Within hybrid DFT (HSE06), Na2Se (space group P63/mmc) is found to have a calculated direct band gap of 1.965 eV.

barium lead tin oxide (BaPbSn2O6) (space group P4/mmm, tetragonal) (ε = +1.6% along [110], all other strain components zero) was studied in r2SCAN+rVV10, where its calculated direct band gap equals 2.500 eV.

GaSc5N6 (space group P-6m2) (+3% uniaxial strain along [0001]) was studied in GW (G0W0@PBEsol), where its calculated direct band gap equals 2.159 eV.

Experimentally, unstrained BaTiO3 (Pm-3m) has a band gap of 3.41 eV (thermal gap from high-temperature equilibrium conductivity (above 600 C), conductivity minimum vs PO2). Within HSE03, cubic perovskite BTO (ε = -3.6% along [111], all other strain components zero) is found to have a calculated direct band gap of 2.820 eV.

In the lab, BP (F-43m) shows a smallest direct gap of 4.25 eV (film, photo- and electroreflectance). Within HSE06@PBE, zincblende boron phosphide (ε = -4.5% along [111], all other strain components zero) is found to have a calculated direct band gap of 3.823 eV.

zinc selenate (ZnSeO4) (space group Cmcm, orthorhombic) was studied in PBE0@PBE, where its calculated direct band gap equals 4.778 eV.

When CaF2 (Fm-3m) is measured, the smallest direct gap is 12.1 eV (far-UV reflectance). calcium fluoride (CaF2) (space group Pnma, orthorhombic) was studied in DFT (PBE), where its calculated direct band gap equals 7.446 eV.

Within DFT (PBE), an ultrathin sheet of Sc2SeTe2 (uniaxially strained in-plane by -2.4%, normal to a shortest lattice vector) is found to have a calculated direct band gap of 0.953 eV.

In the lab, unstrained SiO2 (P42/mnm) shows an optical gap of 8.75 eV (single crystal, 290 K, optical absorption threshold). silica (SiO2) (space group C2/c, monoclinic) (+3% axial strain in the [001] direction) was studied in DFT (PBEsol), where its calculated direct band gap equals 5.477 eV.

SnC2O6 (space group C222, orthorhombic) was studied in DFT (PBEsol), where its calculated direct band gap equals 2.331 eV.

Within DFT (LDA), Al6N5P (space group P-6m2, hexagonal) is found to have a calculated direct band gap of 1.625 eV.

Measurements on NaNbO3 (Pbcm) find a smallest direct gap of 4.45 eV (295 K, spectroscopic ellipsometry). Within GW (G0W0@PBE), sodium niobate (NaNbO3) (space group Pm, monoclinic) is found to have a calculated direct band gap of 4.312 eV.

Within HSE06@PBE, ordered W0.75Mo0.25S0.75Se1.25 (space group P3m1, trigonal) is found to have a calculated direct band gap of 1.941 eV.

Within PBE+D4, ordered Mg0.5Cd0.5Se (space group P3m1, trigonal) is found to have a calculated direct band gap of 1.310 eV.

In experiments on unstrained As2S3 (phase not stated), the smallest direct gap is 2.9 eV (single crystal, optical absorption and reflectivity). arsenic(III) sulfide (As2S3) (space group C2/m, monoclinic) (at the lattice parameters of As2Se3) was studied in LDA+SOC, where its calculated direct band gap equals 0.711 eV.

Within DFT (PBE), ordered Ca0.5Sr0.5TiO3 (space group Pmm2, orthorhombic) (+1.5% axial strain in the [100] direction) is found to have a calculated direct band gap of 2.290 eV.

In experiments on unstrained W0.5Mo0.5S2 (alloy, 2H, P63/mmc), the smallest direct gap is 1.94 eV (80 K, reflectance spectroscopy). ordered W0.5Mo0.5S2 (space group P-6m2, hexagonal) ((0001)-plane biaxial strain: +1%) was studied in LDA+SOC, where its calculated direct band gap equals 1.256 eV.

Experimentally, Mg0.5Zn0.5O (alloy, P63mc) has a band gap of 4.5 eV (film). Within HSE06@PBE, ordered Mg0.5Zn0.5O (space group Pmc21, orthorhombic) (-1.6% axial strain in the [100] direction) is found to have a calculated direct band gap of 3.870 eV.

Experimentally, SrTiO3 (cubic perovskite, Pm-3m) at ambient pressure has a smallest direct gap of 3.75 eV. cubic STO (10 GPa) was studied in GW (G0W0@PBE), where its calculated direct band gap equals 3.777 eV.

ordered LiTa0.5Nb0.5O3 (space group R-3, rhombohedral) (+0.8% axial strain in the [1-100] direction) was studied in HSE06@PBE, where its calculated direct band gap equals 4.820 eV.

aluminum arsenate (AlAsO4) (space group I-4, tetragonal) (+1.6% (001) biaxial strain, out-of-plane dimension fixed) was studied in DFT (PBE), where its calculated direct band gap equals 4.429 eV.

Experiment gives CdGa2O4 (Fd-3m) a band gap of 3.5 eV (powder, diffuse reflectance). spinel cadmium gallate (space group Fd-3m, cubic) was studied in DFT (LDA), where its calculated direct band gap equals 1.560 eV.

CaZn2S2Se (space group P3m1, trigonal) was studied in mBJ, where its calculated direct band gap equals 3.296 eV.

Experimentally, unstrained CdGa2Se4 (I-4) has a smallest direct gap of 2.43 eV (optical absorption). defect chalcopyrite cadmium gallium selenide (-3% (001) biaxial strain, out-of-plane dimension fixed) was studied in rSCAN, where its calculated direct band gap equals 2.023 eV.